Simulation summary

We ran MACE-MPA-0 (machine-learned potential) on CoCu in C2/m, monoclinic and found that its lowest ω_opt(Γ) (< 0 if imaginary) is 116.4 cm^-1.

When BiCu3P in Pmm2, orthorhombic is calculated with PET-OMat-S (machine-learned potential), the lowest ω_opt(Γ) (< 0 if imaginary) is 54.45 cm^-1.

We ran CHGNet 0.3.0 (machine-learned potential) on CaSnO3 in Pm-3m (on the lattice of SrSnO3) and found that its lowest ω_opt(Γ) (< 0 if imaginary) is -214.3 cm^-1.

We ran PET-OMat-S (machine-learned potential) on Fe2PdPt in P4mm, tetragonal and found that its lowest ω_opt(Γ) (< 0 if imaginary) is 80.73 cm^-1.

When wurtzite boron arsenide in P63mc, hexagonal ((0001) in-plane biaxial strain of -2%) is calculated with DFT (PBE), the lowest ω_opt(Γ) (< 0 if imaginary) is 133.7 cm^-1, the ε_∞ (isotropic average) is 9.602, the directionally averaged long-wavelength refractive index is 3.099 and the refractive index difference n_e − n_o is 0.162. In the lab, unstrained BAs (F-43m) shows a refractive index of 3.04 (at 908 nm, Fabry-Perot interference).

When Pb2ReSi2Ta in C2/m, monoclinic is calculated with SevenNet-l3i5 (machine-learned potential), the lowest ω_opt(Γ) (< 0 if imaginary) is -93.61 cm^-1.

When NbTa2 in P-3m1 is calculated with revPBE, the lowest ω_opt(Γ) (< 0 if imaginary) is -39.17 cm^-1.

We ran DFT (PBEsol) on Mg2SSe in P3m1, trigonal and found that its lowest ω_opt(Γ) (< 0 if imaginary) is 69.49 cm^-1.

We ran DFT (PBEsol) on WPtSi in Pnma and found that its lowest ω_opt(Γ) (< 0 if imaginary) is 69.43 cm^-1.

When IMgScSe2 in I-4m2, tetragonal (pressure: 1.5 GPa) is calculated with DFT (PBEsol), the lowest ω_opt(Γ) (< 0 if imaginary) is 29.05 cm^-1.

When MnO2Zn in Pmc21, orthorhombic is calculated with PET-OMat-S (machine-learned potential), the lowest ω_opt(Γ) (< 0 if imaginary) is 87.68 cm^-1.

When Li2O6WZr in R3, rhombohedral is calculated with PET-OMat-S (machine-learned potential), the lowest ω_opt(Γ) (< 0 if imaginary) is 156.3 cm^-1.